Calculated properties

ordered Mg₀.₅Cd₀.₅SiAs₂ [No. 7] / r2SCANh / atomic volume 24 Å³/atom
KMg₃In₅Te₁₂ [No. 1] / r2SCAN+rVV10 / atomic volume 36 Å³/atom
Zn₂₃Be₈SnTe₃₂ [No. 111] / HSEsol / atomic volume 27 Å³/atom
BaSrAlTaO₆ [No. 216] / r2SCAN / atomic volume 12 Å³/atom
K₁₂Cd₆Te₁₁ [No. 1] / r2SCAN / atomic volume 39 Å³/atom
YSc₂AlO₆ [No. 36] / r2SCAN / atomic volume 12 Å³/atom
ZrAs₂O₅ [No. 15] / r2SCAN / atomic volume 15 Å³/atom
La₄GeTe₄ [No. 64] / r2SCAN+D4 / atomic volume 32 Å³/atom
AcI₃ [No. 11] / r2SCAN+rVV10 / atomic volume 43 Å³/atom
Ba₈SrMg₃Si₆O₂₄ [No. 157], NM calculation / r2SCAN / atomic volume 14 Å³/atom
Ni10Co5OsTe32 [C2/m] / r2SCAN / atomic volume 24 Å³/atom
CuZnTiO₄ [No. 91] / HSE06 / atomic volume 11 Å³/atom
HfSn₂S₆ [No. 162] / HSE06 / atomic volume 27 Å³/atom
Cu2NiSn [Pmmn] / r2SCAN / atomic volume 13 Å³/atom; vs expt.: Cu2NiSn (Fm-3m): volume = 13.26 Å³/atom (diffraction)
MoCoAl [F-43m] / r2SCAN / atomic volume 15 Å³/atom
La₃TaN₄ [No. 12] / r2SCAN / atomic volume 16 Å³/atom
SbSeBr [No. 11] / r2SCAN+D4 / atomic volume 30 Å³/atom
BiGeTe2 [P-3m1] / r2SCAN+rVV10 / atomic volume 33 Å³/atom
Zn₂HfO₄ [No. 148] / HSE06 / atomic volume 13 Å³/atom
Gd₂MgGeO₆ [No. 14] / r2SCAN / atomic volume 11 Å³/atom
SrIr2P2 [P3221] / r2SCAN+rVV10 / atomic volume 18 Å³/atom
TaPd₂Cu [No. 139] / r2SCAN / atomic volume 15 Å³/atom
Zr₂Re₇N₁₄ [No. 20] / PBEsol / atomic volume 11 Å³/atom
Rh4CuCd5 [P4/m] / r2SCAN / atomic volume 16 Å³/atom